Crystal, Symmetry, System, Method, Remark, Result, measured
orthorhombic Al2GaP2As, "Imm2, no. 44", shear strain of +1.5% between the [001] and [100] directions, PBE, -, theoretical minimum vertical band gap 1.644 eV, -
AlBN2, Pm, "+2.4% biaxial strain in the (001) plane, other dimensions held", rev-vdW-DF2, -, mean NN distance 1.551 Å; smallest first-neighbour distance of boron 1.381 Å; longest B bond length in the first coordination shell 1.381 Å, -
cubic intermetallic TiZn, "Pm-3m, no. 221", pressure: 9 GPa, PET-MAD-S 1.6 (machine-learned potential), -, volume 14.3 Å^3/atom, -
TaN, P63/mmc, -, PBEsol, -, volume 10.6 Å^3/atom, TaN (P6/mmm): volume = 11.28 Å³/atom (diffraction)
tetragonal Cd2SeTe, "P-4m2, no. 115", +1% (001) biaxial strain, optB88-vdW, -, lowest optical-branch frequency at the BZ center (negative for an imaginary mode) 26.22 cm^-1, -
In2Ga3AlP6, P3m1, -, GFN1-xTB (tight binding), without LO-TO splitting, maximum zone-center phonon frequency (no LO-TO splitting) 385 cm^-1, -
hexagonal hafnium zirconium nitride HfZrN2, "P-6m2, no. 187", -, PET-OMAD-S (machine-learned potential), -, polycrystalline shear modulus in the Voigt-Reuss-Hill approximation 150.4 GPa; VRH Young's modulus 372.1 GPa; single-crystal elastic constant C11 448.1 GPa; single-crystal elastic constant C12 149.5 GPa; single-crystal elastic constant C13 117.1 GPa; single-crystal elastic constant C33 458.1 GPa, -
rhombohedral scandium indium nitride Sc3In2N5, "R-3m, no. 166", +0.75% (0001) biaxial strain, HSE06, -, theoretical band-gap energy 2.39 eV, -
tetragonal strontium hafnium titanium oxide Sr2HfTiO6, "P4/mmm, no. 123", "under uniaxial strain of +1% in the [100] direction, other dimensions fixed", r²SCAN, -, electron effective mass 0.75 m₀, -
rock-salt ZrO, Fm-3m, -, PBE, -, electronic density of states near the Fermi level (within about 0.2 eV) 0.507 states/eV per atom, -
tetragonal barium titanium tin oxide Ba2TiSnO6, "P4/mmm, no. 123", -3% (110) biaxial strain, PET-MAD-S 1.6 (machine-learned potential), -, volume 12.9 Å^3/atom, -
hexagonal elemental bismuth (Bi), "P63/mmc, no. 194", -, rSCAN, -, volume 31.4 Å^3/atom, "Bi (R-3m): volume = 35.07 Å³/atom (78 K, diffraction)"
GeHfCSn, R3m, -, PET-OMAD-S (machine-learned potential), -, single-crystal elastic constant C44 32.85 GPa, -
orthorhombic intermetallic Ni3AgCu2Bi2, "Pmm2, no. 25", -, LDA, -, electronic density of states near the Fermi level (within about 0.2 eV) 0.644 states/eV per atom, -
rhombohedral strontium titanium oxide (SrTiO3), "R3m, no. 160", -, LDA, doubtful, theoretical minimum vertical band gap 2.192 eV, "SrTiO3 (cubic perovskite): smallest direct gap = 3.75 eV (298 K, Gamma-Gamma)"
trigonal In2PAs, "P3m1, no. 156", -, LDA, -, volume 25.8 Å^3/atom, -
Cu4TiS4, I-42m, -1.5% biaxial strain in the (001) plane, PBEsol, -, volume 16.5 Å^3/atom, -
hexagonal ReMoP2Cl2, "P-6m2, no. 187", -, PBE+D3(BJ), -, lattice parameter a 2.982 Å; c 12.83 Å; density 6.973 g/cc; mean NN distance 2.501 Å; smallest first-neighbour distance of phosphorus 2.464 Å; longest P bond length in the first coordination shell 2.464 Å, -
tetragonal hafnium zirconium oxide HfZr3O8, "P-4m2, no. 115", +0.8% uniaxial strain parallel to [110], PBEsol, -, theoretical band-gap energy 4.07 eV, -
delafossite copper(I) aluminate, "R-3m, no. 166", -2.4% (0001) biaxial strain, PBE, -, volume 9.8 Å^3/atom, unstrained CuAlO2 (R-3m): volume = 10.04 Å³/atom (diffraction)
monoclinic cobalt tin silicide Co3Sn3Si, "Cm, no. 8", -1% (001) biaxial strain, PBEsol, -, electronic density of states near the Fermi level (within about 0.2 eV) 0.598 states/eV per atom; strain energy Es 1.753 meV atom⁻¹; average in-plane stress (tensile positive) -1.810 GPa, -
BaSrRu2O6, P4/mmm, -, MACE-MPA-0 (machine-learned potential), -, volume 13.0 Å^3/atom, -
orthorhombic NaIO2F2, "Cmcm, no. 63", +1.2% (010) biaxial strain, PBEsol, -, lowest optical-branch frequency at the BZ center (negative for an imaginary mode) 49.50 cm^-1; mean clamped-ion dielectric constant 2.754; long-wavelength index of refraction (isotropic average) 1.660, -
orthorhombic strontium hafnium oxide (SrHfO3), "Imma, no. 74", "under uniaxial strain of +1% in the [100] direction, other dimensions fixed", PBEsol, -, mean NN distance 2.159 Å; smallest first-neighbour distance of strontium 2.503 Å; longest Sr bond length in the first coordination shell 2.626 Å, -
monoclinic bismuth manganese sulfide BiMnS3, "C2/m, no. 12", +2.25% (010) biaxial strain, rev-vdW-DF2, -, lattice parameter a 6.555 Å; lattice parameter b 10.73 Å; c 6.725 Å; density 5.377 g/cc; mean NN distance 2.405 Å; smallest first-neighbour distance of bismuth 2.704 Å, -
monoclinic indium gallium aluminum phosphide InGa2Al3P6, "Pm, no. 6", +1% (010) biaxial strain, GLLB-SC, -, harmonic mean of the directional hole effective masses 0.363 m₀, -
Cs2ZrWCl6, P-3m1, -, r²SCAN, -, theoretical minimum vertical band gap 0.405 eV, -
HgZn3S4, Pm, +3% biaxial strain in the (010) plane, r²SCAN, -, strain energy Es 14.82 meV atom⁻¹; average in-plane stress (tensile positive) 3.725 GPa, -
tetragonal scandium indium nitride Sc2InN3, "I4/mmm, no. 139", -2.25% uniaxial strain parallel to [001], PBE, -, lattice parameter a 3.257 Å; c 13.52 Å; density 5.713 g/cc; mean NN distance 2.213 Å; smallest first-neighbour distance of scandium 2.177 Å; longest Sc bond length in the first coordination shell 2.304 Å, -
YScN2, C2/m, -, PET-MAD-S 1.6 (machine-learned potential), -, bulk modulus B 159 GPa, -
cubic perovskite VCaO3, -, -, PBEsol, -, electronic density of states near the Fermi level (within about 0.2 eV) 0.298 states/eV per atom, -
Ni4MnCu3, I4/mmm, -, MACE-MPA-0 (machine-learned potential), -, volume 11.7 Å^3/atom, -